Simulation summary

Calculations on tetragonal CaSnN2 in I-42d, #122 with HSE06 yield a computed lowest direct bandgap of 2.396 eV and a mh* (harmonic average over directions) of 0.889 m₀. As measured, CaSnN2 (R-3m) has a band gap of 2.3 eV (UV-vis diffuse reflectance).
With DD-r²SCANH, we obtain for CsI2 in C2/m (-1% biaxial strain in the (100) plane) a computed lowest direct bandgap of 3.205 eV.
Calculations on tetragonal zinc orthostannate in I4_1/amd, #141 (9 GPa) with HSE06 yield a computed lowest direct bandgap of 2.968 eV.
With PBEsol, we obtain for cubic copper nitride in Pm-3m, #221 (uniaxially strained by +3% along [111], zero transverse strain) (remark: doubtful: the gap is so narrow that the bands may be crossed or inverted) a computed lowest direct bandgap of 0.543 eV. Measurements on Cu3N (cubic anti-ReO3, Pm-3m) find a smallest direct gap of 1.68 eV (film, 300 K, FTIR transmission and reflection).
With HSE06, we obtain for tetragonal Sr5SSe4 in I4/mmm, #139 (2 GPa) a computed lowest direct bandgap of 3.084 eV.
Calculations on orthorhombic Cs2Pd3Se4 in Fmmm, #69 with HISS yield a computed lowest direct bandgap of 2.591 eV.
With HSE06, we obtain for monoclinic ScSn3C3N in Pm, #6 a computed lowest direct bandgap of 2.349 eV.
With PBEsol+D3(BJ), we obtain for tetragonal AlBP2 in P-4m2, #115 (-0.5% [110] uniaxial strain) a computed lowest direct bandgap of 0.520 eV.
With GW (G0W0@PBEsol), we obtain for alpha-strontium metasilicate in C2/c, #15 (under biaxial strain of +3.6% in the (001) plane) a computed lowest direct bandgap of 6.907 eV.
Calculations on tetragonal InAl3P4 in P-4m2, #115 (2 GPa) with PBE0-1/3 yield a computed lowest direct bandgap of 3.360 eV.
Calculations on orthorhombic Ga2BN2P in Imm2, #44 with LDA yield a computed lowest direct bandgap of 1.365 eV.
With TASK, we obtain for tetragonal lead selenide in P4/nmm, #129 a computed lowest direct bandgap of 1.382 eV. In the lab, PbSe (rocksalt, Fm-3m) shows a smallest direct gap of 0.29 eV (300 K, direct).